r2SCAN+rVV10 run on BP in No. 160 finished: bulk modulus = 70 GPa; vs expt.: BP (F-43m): bulk modulus 172 GPa
Tersoff (force field) run on zinc-blende Si0.5Ge0.5, under an applied pressure of 6 GPa finished: mean atomic volume = 20.0 Å³/atom